Calculated properties

Nb2WHfO8 [#12]
functional: DFT (PBE)
formation energy: -2.50 eV/atom

Pb3SnTi2O9 [#8], uniaxial strain ∥ [010]: -1%
functional: r²SCAN+SOC
remark: doubtful
electron effective mass: 1.76 m0

Ta2VN3 [#174], cell parameters taken from Ta2NbN3
functional: vdW-DF2
theoretical energy gap: 0.00 eV

MgCdZn2O4 [#156], P3m1-type order, 20% pairs of dissimilar atoms
functional: DFT (PBEsol)
a: 3.309 Å
unit-cell parameter c: 10.86 Å
crystallographic density Dx: 5.346 g cm⁻³
mean distance to the closest neighbouring atom: 1.990 Å

Nb2MoVO8 [Pm], +2% uniaxial strain along [100], other dimensions held
functional: DFT (PBEsol)
density of states N(E) averaged over approximately EF ± 0.4 eV: 0.515 states/eV per atom
spin polarization near EF: 18.15 %
maximum local spin moment: 1.401 Bohr magnetons
ΔE vs. the undeformed cell: 4.109 meV atom⁻¹
uniaxial tensile stress (negative in compression): 6.492 GPa

Pt3SeS5, two-dimensional crystal, under an in-plane biaxial strain of +0.75%
functional: DFT (PBE)
remark: doubtful
E_vac − E_CBM: 4.69 eV

InGa2Al2As5 [#44]
functional: DFT (LDA)
remark: doubtful: the gap is so narrow that the bands may be inverted
electron effective mass: 0.02 m0

FeCo4 [#12], uniaxial ε_[100] = +3%, ε⊥ = 0
functional: DFT (PBEsol)
mean distance to the closest neighbouring atom: 2.440 Å
shortest Fe–neighbor distance in the first coordination shell: 2.468 Å
maximum distance from Fe to its first-shell neighbors: 2.536 Å

BN, two-dimensional crystal
functional: PW91
ionization energy: 5.87 eV

FeF2 [#136], uniaxial strain ∥ [110]: +1%
functional: DFT (PBEsol)
remark: not the ground state
avg. transverse strain εT: -0.346 %

Co3Ni2Si10 [Immm], -1% biaxial strain in the (001) plane
functional: DFT (r2SCAN)
volume per atom: 12.5 A^3/atom

GeSi2 [#156], biaxial ε∥ = -2.4%, (11-20) plane
functional: Tersoff (force field)
lowest zone-center optical phonon frequency (negative if imaginary): 101.8 cm^-1

MgSiN2 [#160]
functional: DFT (LDA)
remark: doubtful
mh* (harmonic average over directions): 0.915 m0

CaNi2Ge2 [#139], cell parameters taken from CaNi2Si2
functional: LAK
density of states N(E) averaged over approximately EF ± 0.2 eV: 0.572 states/eV per atom

HfZr2NbO8 [#38]
functional: SevenNet-l3i5 (machine-learned potential)
remark: without LO-TO splitting
highest phonon wavenumber at q = 0 (without LO–TO splitting): 649 cm^-1

Cs2PdI6 [Fm-3m], +1% uniaxial strain along [110]
functional: MACE-MPA-0 (machine-learned potential)
ΔE vs. the undeformed cell: 0.088 meV atom⁻¹
uniaxial tensile stress (negative in compression): 0.063 GPa

rock salt CdTe [#225]
functional: DFT (PBEsol)
remark: doubtful
volume per atom: 26.8 A^3/atom
experiment: CdTe (F-43m): volume 34.01 Å³/atom (diffraction)

LaBiGa2O6 [#155]
functional: DFT (PBE)
volume per atom: 12.1 A^3/atom

TlInP2 [R3m], +2% biaxial strain in the (11-20) plane
functional: MACE-MPA-0+D3(BJ) (machine-learned potential)
ΔE vs. the undeformed cell: 6.606 meV atom⁻¹
avg. in-plane stress (+ = tension): 2.007 GPa

Cs6OCl4 [R-3c], +1% biaxial strain in the (0001) plane
functional: MACE-MPA-0 (machine-learned potential)
volume per atom: 41.4 A^3/atom
experiment: unstrained Cs6OCl4 (R-3c): volume 38.18 Å³/atom (diffraction)

NbPt2Si3 [#26]
functional: optB88-vdW
density of states N(E) averaged over approximately EF ± 0.4 eV: 0.314 states/eV per atom

In3GaAs4 [#156]
functional: DFT (PBEsol)
c44: 23.06 GPa
ν (Hill average): 0.293
empirically estimated Vickers hardness: 4.163 GPa
longitudinal sound speed in the polycrystalline material: 4.132 km s⁻¹
transverse sound velocity vt of the polycrystalline aggregate: 2.234 km s⁻¹
θD from the mean sound velocity: 248.0 K

TaTi2Si6 [#21]
functional: DFT (r2SCAN)
crystallographic density Dx: 5.811 g cm⁻³
mean distance to the closest neighbouring atom: 2.557 Å
a: 4.739 Å
lattice parameter b: 8.177 Å
unit-cell parameter c: 6.565 Å
average Si-site bond length (first coordination sphere): 2.778 Å

PbSn [#166]
functional: DFT (LDA)
remark: without LO-TO splitting
highest phonon wavenumber at q = 0 (without LO–TO splitting): 95 cm^-1

NbN [I41md]
functional: DFT (PBEsol)
compression modulus: 339 GPa
experiment: NbN (hexagonal epsilon-NbN, P63/mmc): bulk modulus 373.3 GPa (ceramic, 300 K, ultrasonic interferometry)

Sn2SSe [R-3m], -1% biaxial strain in the (10-10) plane
functional: DFT (PBE)
remark: without LO-TO splitting
highest phonon wavenumber at q = 0 (without LO–TO splitting): 178 cm^-1

MgZn2Te3 [#44]
functional: DFT (PBE)
volume per atom: 31.0 A^3/atom

α-HgS, biaxial ε∥ = -1%, (0001) plane
functional: GW (G0W0 from PBE)
theoretical energy gap: 1.84 eV
experiment: unstrained HgS (P3121): band gap 2.1 eV (red form)

YGaN2 [#166]
functional: DFT (PBEsol)
electron effective mass: 0.41 m0

Ag2Li2OI2 [#139]
functional: PBEsol+D3
volume per atom: 20.4 A^3/atom

ScSb3Se2Te4 [#160]
functional: MACE-MPA-0+D3(BJ) (machine-learned potential)
compression modulus: 33 GPa

YBiCr2O6 [R3], +1.2% biaxial strain in the (0001) plane
functional: WC
theoretical energy gap: 0.84 eV